DFT results

Ag3SnSb [P21/m]
functional: PBEsol
heat of formation: 0.04 eV/atom

PbHfO3 (0 1 0) [P21/m], 10.3 Å film
functional: HSE06
computed energy gap: 3.74 eV
experiment: bulk PbHfO3 (perovskite, Pbam): band gap 3.4 eV (optical measurement)

KHI2 [I4/mcm]
functional: r2SCAN
hole effective mass (harmonic mean over directions): 0.789 m_0
Hill shear modulus: 6.04 GPa
polycrystalline Young's modulus (Hill): 15.34 GPa
elastic constant C11: 23.22 GPa
elastic constant C12: 11.78 GPa
elastic constant C13: 5.55 GPa

LiCaSb [Pnma], (001) surface, 16.4 Å film
functional: r2SCAN
electron affinity: 1.64 eV

Pd3Se2 [R3], P replacing Se, 1 in 14
functional: PBEsol
substitution energy E_sub: -0.24 eV

CoCu5Sn6 [R-3]
functional: HSE06
computed energy gap: 0.00 eV

Pd2AgTe4 [I41/amd]
functional: PBEsol
electronic density of states near the Fermi level (within about 0.4 eV): 0.560 states/eV per atom

MgZrPd2 (1 1 0) [P4/mmm], 4.5 Å film
functional: mBEEF
electronic density of states near the Fermi level (within about 0.2 eV): 0.532 states/eV per atom

BaCu2P4 [Fddd], (010) surface, 7.5 Å film
functional: r2SCAN
workfunction: 3.48 eV

CoAl11 [P-3m1], Ga replacing Co, 1 in 4
functional: r2SCAN
electronic density of states near the Fermi level (within about 0.4 eV): 0.402 states/eV per atom
spin polarisation of the electronic states near the Fermi level: -3.37 %
largest single-site spin moment (m_max): 0.687 μ_B

NiCo2O4 [Imma], neutral Co-on-Ni antisite defect, 28-atom cell
functional: PBEsol
remark: doubtful
electronic density of states near the Fermi level (within about 0.4 eV): 0.533 states/eV per atom
spin polarisation of the electronic states near the Fermi level: -58.04 %
total spin magnetic moment of the cell: 9 μ_B
largest single-site spin moment (m_max): 2.226 μ_B

Zn4CuNiSe8 [F-43m]
functional: r2SCAN
remark: doubtful
E_mix (ref. Zn5NiSe8 and Cu5NiSe8, both F-43m): 21.42 meV per atom